Calculated properties

Experiment gives ZnFe2O4 (Fd-3m) a smallest direct gap of 2.3 eV (spinel, optical). When normal spinel ZnFe₂O₄ (structure from r2SCAN with a Hubbard U correction) is calculated with G₀W₀@HSE06, the calculated least direct gap is 3.73 eV.
We ran HSE06 with spin-orbit coupling on Bi2ZnB2O7 (space group Pba2) (on the r2SCAN structure) and found that its calculated least direct gap is 3.66 eV.
As measured, Cs3 Cu2 I5 (Pnma) has an optical gap of 4.1 eV (300 K, lowest peak of the photoluminescence excitation spectrum). We ran r²SCAN0 on Cs3 Cu2 I5 (space group Pnma, No. 62) (geometry from r2SCAN plus rVV10 nonlocal correlation) and found that its calculated least direct gap is 4.87 eV.
When Mg1 Se4 Sn1 Sr1 (space group Fdd2, No. 43) is calculated with B3LYP, the calculated least direct gap is 3.07 eV.
When L21 Ru₂TiSi is calculated with HSEsol, the calculated least direct gap is 1.29 eV.
When SrTa2O6 (Pnma) is measured, the band gap is 4.4 eV (orthorhombic). When α-SrTa₂O₆ (geometry optimized with r2SCAN) is calculated with QSGW, the calculated least direct gap is 6.49 eV.
In experiments on Be2SiO4 (R-3), the band gap is 8.5 eV (single crystal, 300 K, estimate from VUV reflection and luminescence excitation spectra). We ran HSE06+D3 on Be2SiO4 (space group R-3) and found that its calculated least direct gap is 8.07 eV.
In the lab, Sb2Se3 (Pnma) shows a smallest direct gap of 1.17 eV (orthorhombic, 298 K). We ran G₀W₀@PBE on orthorhombic Sb2Se3 (space group Pnma) (on the r2SCAN+rVV10 structure) and found that its calculated least direct gap is 1.41 eV.
Experiment gives Li2CdGeS4 (Pmn21) a band gap of 3.15 eV. When Li2CdGeS4 (space group Pmn21) (on the r2SCAN structure) is calculated with an optimally tuned hybrid with spin-orbit coupling, the calculated least direct gap is 4.28 eV.
We ran QSGW with the vertex on marcasite-type OsP₂ (geometry optimized with r2SCAN) and found that its calculated least direct gap is 1.64 eV.
As measured, CuBr (F-43m) has a band gap of 3.07 eV. When γ-CuBr (space group F-43m) (on the r2SCAN structure) is calculated with mTASK, the calculated least direct gap is 2.02 eV.
When Bi1 Cl1 Te1 (P63mc) is measured, the band gap is 0.77 eV (an absorption edge that doping may raise slightly, at 5 K, by infrared transmission, on thin flakes). When Bi1 Cl1 Te1 (space group P6₃mc, No. 186) is calculated with BEEF-vdW, the calculated least direct gap is 1.52 eV.
In experiments on Tl2SnS3 (C2/m), the band gap is 1.44 eV (monoclinic). When Tl2SnS3 (space group C2/m) (on the r2SCAN+rVV10 structure) is calculated with evGW0, the calculated least direct gap is 1.99 eV.
As measured, LiB3O5 (Pna21) has an optical gap of 8.0 eV (single crystal, absorption edge at 155 nm). We ran G₀W₀@r²SCAN on LBO (LiB3O5) (space group Pna21) (on the r2SCAN structure) and found that its calculated least direct gap is 10.01 eV.
In the lab, Cu1 Nb3 O8 (P21/c) shows a smallest direct gap of 1.45 eV (powder, optical absorption edge). We ran r²SCANh on Cu1 Nb3 O8 (space group P2₁/c, No. 14) (geometry optimized with r2SCAN) and found that its calculated least direct gap is 1.55 eV.
Measurements on Ag1 Bi1 Br6 Cs2 (Fm-3m) find a smallest direct gap of 2.5 eV (film, optical absorption). When Ag1 Bi1 Br6 Cs2 (space group Fm3̄m, No. 225) is calculated with revPBE, the calculated least direct gap is 2.33 eV.
Experiment gives Tm2CdS4 (Fd-3m) an optical gap of 2.4 eV (spinel, approximate, optical absorption). We ran G₀W₀@HSE06 on spinel Tm₂CdS₄ (geometry optimized with r2SCAN) (remark: 4f levels left out) and found that its calculated least direct gap is 2.99 eV.
When Ca1 Mn2 O4 (space group Pbcm, No. 57) is calculated with HSE06, the calculated least direct gap is 3.90 eV.
As measured, CdMoTeO6 (P-421m) has a band gap of 3.59 eV (tetragonal). We ran B3LYP on CdMoTeO6 (space group P-421m) (on the r2SCAN+rVV10 structure) and found that its calculated least direct gap is 4.79 eV.
Experimentally, Cs1 Gd1 Hg1 Se3 (Cmcm) has a band gap of 2.54 eV (orthorhombic, single crystal, (010) face). We ran r²SCAN on Cs1 Gd1 Hg1 Se3 (space group Cmcm, No. 63) and found that its calculated least direct gap is 1.74 eV.
As measured, LaGaO3 (Pnma) has a band gap of 4.4 eV (orthorhombic perovskite). When orthorhombic LaGaO₃ (space group Pnma, No. 62) (geometry optimized with r2SCAN) is calculated with r²SCANh, the calculated least direct gap is 5.40 eV.
When tetragonal Na3SbS4 (space group P-421c) is calculated with r²SCAN+D4, the calculated least direct gap is 2.41 eV.
When Cs₂AgBiCl₆ double perovskite (space group Fm3̄m, No. 225) (geometry from r2SCAN plus rVV10 nonlocal correlation) is calculated with HSE06, the calculated least direct gap is 3.83 eV.
Experiment gives Ge3 Ru2 (P-4c2) a band gap of 0.34 eV (tetragonal (high-temperature), high-temperature phase, from resistivity, resistivity vs temperature). When Ge3 Ru2 (space group P4̄c2, No. 116) is calculated with HSE06, the calculated least direct gap is 0.77 eV.
Measurements on KBiSe2 (alloy, Fm-3m) find a band gap of 0.84 eV (diffuse reflectance). We ran HSEsol on α-NaFeO2-type KBiSe₂ and found that its calculated least direct gap is 2.07 eV.
We ran HSE06 with spin-orbit coupling on cubic double perovskite Ba₂ZnWO₆ (geometry optimized with r2SCAN) and found that its calculated least direct gap is 4.54 eV.
When corundum-type Mg₄Ta₂O₉ (space group P3̄c1, No. 165) (geometry optimized with r2SCAN) is calculated with QSGW with the vertex, the calculated least direct gap is 7.86 eV.
Experimentally, Cd1 Cs1 Dy1 Se3 (Cmcm) has a band gap of 2.51 eV (single crystal, (001) face). When Cd1 Cs1 Dy1 Se3 (space group Cmcm, No. 63) is calculated with revPBE+D3 (remark: 4f levels left out), the calculated least direct gap is 2.23 eV.
When I4 Si1 (space group Pa3̄, No. 205) is calculated with PBE0, the calculated least direct gap is 4.75 eV.
Experimentally, ZnSb2O6 (P42/mnm) has a band gap of 3.35 eV (powder, UV-vis diffuse reflectance). When trirutile ZnSb₂O₆ is calculated with HSEsol, the calculated least direct gap is 3.02 eV.
We ran PBE+D3 on Ge1 Li2 Pb1 S4 (space group I4̄2m, No. 121) and found that its calculated least direct gap is 2.31 eV.
Experimentally, Al1 Ca1 N3 Si1 (alloy, Cmc21) has a band gap of 5.0 eV. We ran G₀W₀@HSE06 on Al1 Ca1 N3 Si1 (space group Cc, No. 9) (geometry optimized with r2SCAN) and found that its calculated least direct gap is 5.95 eV.